fluorite-type strontium chloride (Fm-3m), uniaxially strained by -3% along [111] by PET-OMat-S (machine-learned potential) → orientation-averaged phonon thermal conductivity at 300 K 1.888 W m⁻¹ K⁻¹, in-plane (⊥ c) lattice thermal conductivity at 300 K 1.790 W m⁻¹ K⁻¹, phonon thermal conductivity along the c-axis at 300 K 2.084 W m⁻¹ K⁻¹, direction-averaged lattice contribution to the thermal conductivity at 300 K with every element isotopically pure 1.896 W m⁻¹ K⁻¹; vs measured: unstrained SrCl2 (Fm-3m): thermal conductivity = 2.11 W/(m K) (ceramic, 300 K, hot-pressed, impure, corrected for 3 vol% TiO2 opacifier), thermal conductivity = 2.2074 W/(m K) (ceramic, 299.01 K, hot pressed with 3 vol% TiO2, corrected for TiO2 and radiation, radial heat flow)
zinc-blende AlAs (F-43m), +3% uniaxial strain along [110] by GFN1-xTB (tight binding) → volume per atom 21.9 A^3/atom; vs measured: unstrained AlAs (F-43m): volume = 22.67 Å³/atom (diffraction)
AgCuSn2 (P-3m1) by r²SCAN → heat of formation 0.05 eV per atom
CaC2 (I4/mmm), +2.4% biaxial strain in the (100) plane by optB88-vdW → E_strain 9.370 meV per atom, mean in-plane normal stress in the tension-positive convention 3.847 GPa
TiWRuC (P63mc) by PET-OMat-S (machine-learned potential) → heat of formation -0.35 eV per atom
B1 yttrium monosulfide by r²SCAN → volume per atom 21.1 A^3/atom; vs measured: volume = 20.65 Å³/atom (diffraction)
GaBAsSb (R3m) by MACE-MPA-0 (machine-learned potential) → B0 72 GPa
Hf2TiNbN4 (I-4m2) by SevenNet-l3i5 (machine-learned potential) → elastic constant C44 76.35 GPa, isotropic Poisson ratio (VRH) 0.330, vL (polycrystal) 6.271 km s⁻¹, S-wave velocity of the polycrystalline material 3.162 km s⁻¹, θD from the mean sound velocity 473.4 K